When rhombohedral YLuO₃ [R3c] is calculated with PBE, the E_form is -3.62 eV/atom. We ran PBE on orthorhombic HfTi₂NbO₈ [C222] and found that its E_form is -3.05 eV/atom. We ran MACE-MPA-0+D3(BJ) (machine-learned potential) on a sheet of tetragonal bismuth oxychloride [P4/nmm] (1 layer) and found that its E_form is -1.49 eV/atom. When a sheet of monoclinic NbWS₂Se₂ [Cm] (1 layer) is calculated with LDA (remark: doubtful: it includes the strain energy of another functional's geometry), the E_form is -0.88 eV/atom. When trigonal Ge₂Sb₂Se₅ [P-3m1] is calculated with rev-vdW-DF2, the E_form is -0.26 eV/atom. We ran PBEsol on a sheet of ordered Sb₂Te₂.₅Se₀.₅ and found that its E_form is -0.07 eV/atom. In experiments on Bi2O2Se (I4/mmm), the formation enthalpy is -438 kJ/mol (give or take 0.035, at 298 K, from decomposition pressures). We ran r2SCAN on tetragonal bismuth oxyselenide [I4/mmm] (remark: doubtful: it includes the strain energy of another functional's geometry) and found that its E_form is -1.05 eV/atom. We ran PBEsol on delafossite CuRhO₂ (remark: doubtful: it includes the strain energy of another functional's geometry) and found that its E_form is -0.59 eV/atom.